formula & space group & case & theory & remark & result & experimental value \\
\hline
MgZrO3 & P4mm & - & r2SCAN & - & computed smallest direct gap 3.340 eV & - \\
LuAl3O6 & R3 & - & MACE-MPA-0 (machine-learned potential) & - & shear modulus (Hill average) 101.2 GPa; Young's modulus (Hill average) 258.2 GPa; elastic constant C11 368.8 GPa; elastic constant C12 161.2 GPa; elastic constant C13 97.52 GPa; elastic constant C33 303.0 GPa & - \\
Hf1 Os1 Si1 & P-62m & uniaxially strained by +2.4% along [11-20] & LDA & doubtful: the average over energy may be far from the value at the Fermi level itself, and can even change the other way & density of states within about 0.2 eV of the Fermi level 0.454 states/eV per atom & - \\
Ni1 Pt1 W2 & Pmmm & (001) in-plane biaxial strain of +1.5% & PBE & - & density of states within about 0.2 eV of the Fermi level 0.826 states/eV per atom; mean Fermi velocity 3.476 10⁵ m/s; mean in-plane stress, positive in tension 8.180 GPa & - \\
wurtzite indium antimonide & - & - & PBEsol & doubtful & elastic constant C44 16.12 GPa; Poisson's ratio (Hill average) 0.308; Vickers hardness (empirical estimate) 2.839 GPa; longitudinal speed of sound in a polycrystal 3.457 km/s; transverse speed of sound in a polycrystal 1.821 km/s; elastic Debye temperature 185.9 K & InSb (F-43m): longitudinal speed of sound = 3.8 km/s, transverse speed of sound = 1.91 km/s (293 K), Debye temperature = 206 K (calorimetric); InSb (sphalerite, F-43m): Poisson's ratio = 0.27, Vickers hardness = 2.2 GPa (50 g load) \\
Bi1 Ge1 Sb1 Se4 & I-4m2 & - & LDA & - & volume 25.8 Å³/atom & - \\
vanadium dioxide & Pmc2$_1$ & under 3 GPa & LDA & not the ground state; doubtful: the cells may differ in a second way, such as a distortion that only some of them made, so their differences needn't come from the stated change & net moment 0.01 μB/atom & - \\
CaCdAsBr & P-6m2 & - & PBEsol & - & lowest optical phonon at the zone centre (negative if imaginary) 17.03 cm⁻¹ & - \\
As1 B4 N2 P1 & P1 & - & PBEsol & - & volume 10.1 Å³/atom & - \\
α-potassium carbonate & - & - & PET-OMAD-S+D3(BJ) (machine-learned potential) & - & volume 15.5 Å³/atom & K2CO3 (P21/c): volume = 15.66 Å³/atom (diffraction) \\
As1 Ga6 P2 Sb3 & Pm & - & PET-MAD-S 1.6 (machine-learned potential) & - & elastic Debye temperature 301.8 K & - \\
Al4 As2 In1 P3 & R3m & (0001) in-plane biaxial strain of +0.8% & PET-OMat-S (machine-learned potential) & - & volume 23.2 Å³/atom & - \\